First-principles data

Crystal	Symmetry	System	Method	Remark	ΔEf [eV per atom]	experiment
Os4GeSn3	No. 146	-	SCAN	doubtful: it includes the strain energy of another functional's geometry	0.4	-
ZnSiN2	No. 14	-	LDA	doubtful: it includes the strain energy of another functional's geometry	-1.2	-
KCsTeCl6	No. 216	-	PET-OMAD-S+D3(BJ) (machine-learned potential)	-	-1.4	-
Pb4SnSe5	R-3m	-	PBEsol	-	-0.5	-
Ba2Ca2HfTi3O12	P-4	-	r2SCAN	doubtful: it includes the strain energy of another functional's geometry	-3.4	-
indium gallium antimonide In2GaSb3	No. 156	-	PET-OMAD-S (machine-learned potential)	-	-0.1	-
barium titanium tin oxide Ba2TiSnO6	No. 225	-	PBE	-	-2.6	-
ScInSe3	P3m1	sheet, 1 layer	optB88-vdW	doubtful: it includes the strain energy of another functional's geometry	-1.1	-
intermetallic RhCo4	No. 87	-	PBEsol	-	0.1	-
HfTiN2	P4/mmm	-	r2SCAN	doubtful: it includes the strain energy of another functional's geometry	-1.9	-
ZnCd3TeS3	No. 160	-	PBEsol	-	-0.6	-
ZrHfS3Te	No. 8	ultrathin sheet, 1 layer	PBE+D3(BJ)	-	-1.4	-
marcasite-type RuSb2	Pnnm	-	PBE	-	-0.2	formation enthalpy = -50.39 kJ/mol, or -0.1741 eV/atom (powder, high-temperature direct synthesis calorimetry)
AlGa2As2Sb	No. 8	-	PET-OMat-S (machine-learned potential)	-	-0.3	-
Sb2STe2	R3m	sheet, 1 layer	MACE-MPA-0+D3(BJ) (machine-learned potential)	-	-0.1	-
titanium vanadium oxide TiV3O8	No. 10	-	PBEsol	-	-2.6	-
ilmenite-type NbLiO3	No. 148	-	MS2	doubtful: it includes the strain energy of another functional's geometry	-2.6	NbLiO3 (rhombohedral, R3c): formation enthalpy = -2.782 eV/atom (powder, 298 K, oxide melt solution calorimetry with thermochemical cycle)
thallium indium lead iodide TlInPb2I6	No. 38	-	PBE	-	-0.7	-
MoGeSi	No. 31	-	LDA	doubtful: it includes the strain energy of another functional's geometry	-0.3	-
TiHfPbSrO6	No. 82	-	MS2	doubtful: it includes the strain energy of another functional's geometry	-3.0	-
Ge2Si3	C2/m	-	PBEsol	-	0.0	-
In4As2NSb	No. 6	-	PBE	-	0.0	-
cadmium manganese sulfide CdMn2S4	No. 227	-	SevenNet-l3i5 (machine-learned potential)	not the ground state	-0.6	-
NaCl-type NaI	-	-	r2SCAN	doubtful: it includes the strain energy of another functional's geometry	-1.6	formation enthalpy = -287.9 kJ/mol (rock salt (B1), 298 K)